DFT results

With r²SCAN, we obtain for ZnCd4S2Se3 (R3m, rhombohedral) ((0001) plane strained biaxially by -1%) a volume of 25.9 Å³ per atom. Calculations on In3AlAs3P (Pmm2, orthorhombic) with PET-OMAD-S (machine-learned potential) yield a volume of 26.0 Å³ per atom. Calculations on ordered Sc0.5Ga0.5N (R-3m, rhombohedral) (at a pressure of 7.5 GPa) with r²SCAN yield a volume of 10.1 Å³ per atom. With r2SCAN+D3(BJ)+SOC, we obtain for HfPtZn (Cmcm, orthorhombic) a volume of 16.7 Å³ per atom. With r²SCAN, we obtain for Co2ZnSn (I4/mmm, tetragonal) a volume of 13.2 Å³ per atom. With r²SCAN, we obtain for SrMgPd2Zn (I-4m2) a volume of 20.8 Å³ per atom. With GGA-PBEsol, we obtain for Pb3Sn3S4Se2 (P3m1, trigonal) a volume of 25.5 Å³ per atom. With GGA-PBEsol, we obtain for ZnAl2Se4 (P-42m) (+1.5% uniaxial strain along [110]) a volume of 23.6 Å³ per atom. Experimentally, unstrained ZnAl2Se4 (I-4) has a volume of 23.58 Å³/atom (diffraction).